Compound & Space group & System & observed & Functional & Remark & Result \\
\hline
BP & - & P-site S (SP) in a sheet, 1 in every 16 substituted & - & MS2 & - & largest spin moment on one atom 0.020 μB \\
wurtzite ZnSe & P6$_3$mc & (11$\bar{2}$0) face, 7.9 Å thick & bulk ZnSe (wurtzite, P63mc): band gap 2.8 eV & LDA & - & calculated band gap 2.38 eV \\
rock salt LaAs & - & La-site Zr (ZrLa), 1 in every 27 substituted & - & PET-MAD-S 1.6 (machine-learned potential) & - & substitution energy 1.36 eV \\
triclinic Cu$_2$Al$_3$ & P$\bar{1}$ & neutral N interstitial defect ($\mathrm{N_{i}}$), 35-atom simulation cell & - & r²SCAN & - & density of states within about 0.4 eV of the Fermi level 0.288 states/eV per atom \\
rhombohedral NbSSe & R3m & freestanding sheet, layer count 2 & - & rev-vdW-DF2 & - & cleavage energy 0.45 J/m² \\
Si3Ge2C3 & Fmm2 & - & - & GFN1-xTB (tight binding) & - & volume 14.2 Å³ per atom \\
wurtzite AlP & P6$_3$mc & (10$\bar{1}$0) face, 10.1 Å thick & - & MS2 & - & ionization potential 5.98 eV \\
ReCoSi2 & P21 & - & - & MACE-MPA-0 (machine-learned potential) & - & bulk modulus 234 GPa \\
monoclinic Au$_3$In$_2$Sb & C2/m & (010) face, 5.2 Å thick & - & GGA-PBE & - & work function 4.29 eV \\
rhombohedral La$_4$Hf$_3$ZrO$_{14}$ & R$\bar{3}$m & - & - & r²SCAN & - & volume 14.3 Å³ per atom \\
rhombohedral MnTiO$_3$ & R3c & - & ordered moment 3.9 μB (for Mn, at 2 K, by neutron diffraction) & HSE & not the ground state & largest spin moment on one atom 4.543 μB \\
monoclinic Hf$_2$Zr$_2$TiN$_5$ & C2/m & neutral N vacancy (VN) (next to 2 Hf, 1 Ti and 3 Zr), supercell size: 30 atoms, reference: pure elements & - & r²SCAN & - & formation energy 3.72 eV \\
tetragonal OsO$_2$ & P4$_2$/mnm & (100) face, 8.9 Å thick & - & r2SCAN+rVV10 & doubtful: it includes the strain energy of another functional's geometry & surface energy 2.36 J/m² \\
orthorhombic CoCuAl$_2$ & Cmme & - & - & GGA-PBE & - & calculated band gap 0.00 eV \\
Hf3SnO8 & Immm & neutral O vacancy (site 1 of 3), 24-atom cell & - & r²SCAN & - & calculated widest gap near the Fermi level 2.485 eV; calculated gap between filled and empty levels 2.485 eV \\
trigonal SnPt$_3$S$_8$ & P$\bar{3}$m1 & freestanding sheet, layer count 2 & - & PBE+D3(BJ) & - & calculated smallest direct gap 1.183 eV \\